First-principles data

HSE06 run on SrNi2Ga2 (space group Fddd), (001) surface, 9.4 Å film finished: work function = 3.32 eV
v2-sregTM run on V₂ZrTe₆, nanosheet finished: work function = 5.18 eV
HSE12s run on TaNiSi (space group R-3m), (11-20) surface, 7.7 Å film finished: work function = 4.36 eV
LDA run on V3Mo (space group Cmcm), (001) surface, 4.3 Å film finished: work function = 5.10 eV
PBEsol run on (101̄1)-oriented anti-CdCl2-type diyttrium carbide surface, 12.2-Å-thick slab finished: work function = 2.74 eV [measured: Y2C (R-3m): work function 2.9 eV (polycrystal, photoelectron spectroscopy)]
HSE06 run on (101)-oriented Ga₂Mo₂Ti surface (space group P4/mbm, No. 127), 9.1-Å-thick slab (remark: doubtful: the cells may differ in a second way, such as a distortion that only some of them made, so their differences needn't come from the stated change) finished: work function = 3.87 eV
r2SCAN run on (101)-oriented Pt₃Sc₂Ca surface (space group P4/mmm, No. 123), 12.4-Å-thick slab finished: work function = 3.46 eV
r2SCAN run on (110)-oriented Cr₂MoNbC₂ surface (space group P4mm, No. 99), 6.5-Å-thick slab finished: work function = 4.41 eV
MS-PBEl run on (101)-oriented Zn₂Ni₃W surface (space group P4/mmm, No. 123), 12.9-Å-thick slab finished: work function = 4.35 eV
PBEsol run on (101)-oriented AgSr₂ surface (space group I4/mcm, No. 140), 15.8-Å-thick slab finished: work function = 2.60 eV
r2SCAN+rVV10 run on (010)-oriented Cu₄Pd surface (space group C2/m, No. 12), 7.3-Å-thick slab finished: work function = 4.66 eV
PBEsol run on BaAuNiSn2, (100) film, about 9 Å thick (on the ordered crystal's own axes) finished: work function = 3.72 eV
r2SCAN run on FePdP (space group P4/nmm), (100) surface, 9.0 Å film finished: work function = 4.89 eV
r2SCAN+SOC run on (112̄0)-oriented Pt₃Rh surface (space group R3̄m, No. 166), 5.5-Å-thick slab finished: work function = 5.27 eV
r2SCAN run on (001)-oriented InPtSr surface (space group P2₁3, No. 198), 10.5-Å-thick slab finished: work function = 3.56 eV
HSEsol run on InLaSr, film, in (101̄0) orientation,, thickness ≈ 10 Å finished: work function = 3.34 eV